crystal & symmetry & case & theory & remark & result & experimental value \\
\hline
copper germanium telluride (Cu2GeTe3) & Imm2 & - & DFT-HSE06 & - & theoretical Eg 0.00 eV & - \\
chalcopyrite copper aluminum telluride & - & - & r²SCAN+rVV10 & - & density ρ 5.31 g/cc; formation energy with respect to competing phases -32 meV per atom; E_coh per atom 3.62 eV atom⁻¹ & density 5.5 g/cm³ (chalcopyrite) \\
Mg15CdZn8Se16S8 & P1 & - & r²SCANh & - & theoretical Eg 3.59 eV & - \\
B3 aluminium arsenide & - & - & DFT-r2SCAN & - & modulus of elasticity in shear 45 GPa; elastic modulus 113 GPa & shear modulus 42.4 GPa, Young's modulus 116 GPa \\
barium orthoarsenate (Ba3(AsO4)2) & R-3m & (0001) facet & DFT-r2SCAN & - & semilocal EA -0.29 eV; ionization energy (IE) calculated with a semilocal XC functional 4.88 eV & - \\
InAl2P3 & Cc & interstitial N & r²SCAN, against HSE06's band edges & - & donor CTL below the CB minimum 1.71 eV; acceptor energy level EA measured from the top of the valence band 1.44 eV; ionisation energy of the defect's deepest level with respect to the closer band edge 0.88 eV & - \\
NaTmS2 & R-3m & - & r²SCAN+rVV10 & - & atomic volume 21.5 Å³ per atom & volume 21.88 Å³/atom (293 K, diffraction) \\
BaSrInNbO6 & F-43m & - & DFT-HSE06 & - & theoretical Eg 5.21 eV & - \\
Cr4SiS8 & F-43m & - & DFT-HSE06 & - & theoretical minimum direct energy gap 1.83 eV & - \\
HgIn2Te & R-3m & neutral Hg vacancy, Hg-rich & r²SCAN+rVV10 & - & E_f 0.83 eV & - \\
MgHg2Se3 & Imm2 & temperature: 300, doping: 20 & scattering in proportion to the density of states in r²SCAN with spin-orbit coupling & - & thermopower at p = 10²⁰ cm⁻³ and T = 300 K with a scattering rate proportional to the density of states 70 μV/K & - \\
Ag16Cd7Ge8MoTe8Se24 & Cm & - & r²SCAN+rVV10 & the magnetic order is undecided & maximum local moment m_max 2.35 μ_B; magnetization 0.00 T; magnitude of the spin polarisation P at the Fermi energy 0.00 %; lowest energy among non-FM spin configurations, referenced to FM -4 meV per magnetic atom & - \\
TaNb4C4 & I4/m & - & DFT-PBEsol & - & density ρ 9.21 g/cc; formation energy with respect to competing phases 41 meV per atom; DOS at the Fermi level 0.35 per eV per atom & - \\
bismuth orthoniobate (BiNbO4) & Pnna & (101) facet & the study of adsorption in HSE06+D4 (starting from r²SCAN's structures) & - & E_ads of CO (HSE06+D4) -0.39 eV & - \\
YCu5Sn & Pnma & - & DFT-PBEsol & - & bulk modulus B0 123 GPa & - \\
TlTmS2 & R-3m & - & r²SCAN+rVV10 & - & atomic volume 24.9 Å³ per atom & - \\
TbMn2Ge2(112) surface & I4/mmm & - & DFT-r2SCAN & - & surface formation energy 1.27 J m-2 & - \\
NbWNi6 & Pmm2 & - & DFT-r2SCAN & - & theoretical Eg 0.00 eV & - \\
MgTa3Os4(100) surface & I4/mmm & - & DFT-r2SCAN & - & surface formation energy 2.68 J m-2 & - \\
KV3O7 & Pmmn & - & r²SCAN+U & - & bulk modulus B0 33 GPa & - \\
BaPtAs2(010) surface & Cmcm & slab: large & the study of adsorption in HSE06 (starting from r²SCAN's structures) & - & E_ads(S) from HSE06 -0.079 eV & - \\
EuYIn & P63/mmc & - & DFT-r2SCAN & - & magnetic moment per atom 2.39 μ_B/atom & - \\
SrLaScO4(100) surface & Cmc21 & - & DFT-r2SCAN & - & ionisation energy 5.58 eV & - \\
TiTa4S10 & R3m & - & DFT-r2SCAN & - & modulus of elasticity in shear 23 GPa; elastic modulus 58 GPa & - \\
HfMoP & P-62m & - & DFT-r2SCAN & - & atomic volume 15.6 Å³ per atom & - \\
Zr4Ti3(30-31) surface & P63/m & - & DFT-r2SCAN & - & work function Φ 3.63 eV & - \\
Hf3SiC & Cmcm & - & DFT-PBEsol & - & modulus of elasticity in shear 103 GPa; elastic modulus 257 GPa & - \\
zincblende magnesium sulphide & - & - & r²SCAN+rVV10 & - & self-trapped hole (STH) level above Ev 0.79 eV; EST(h⁺) 0.19 eV & - \\
Li2SrGeS4 & I-42m & - & the study of doping limits (r²SCAN, against HSE06's band edges) & - & EC − EF at the n-type doping limit 0.69 eV & - \\
Ti6C(10-10) surface & P-31m & - & DFT-r2SCAN & - & work function Φ 3.33 eV & - \\
HfNb3C4 & R-3m & - & DFT-r2SCAN & - & density ρ 9.10 g/cc; formation energy with respect to competing phases 4 meV per atom; E_coh per atom 7.77 eV atom⁻¹; DOS at the Fermi level 0.32 per eV per atom & - \\
Zn18W17MoN36 & P-6m2 & - & DFT-r2SCAN & - & atomic volume 9.8 Å³ per atom & - \\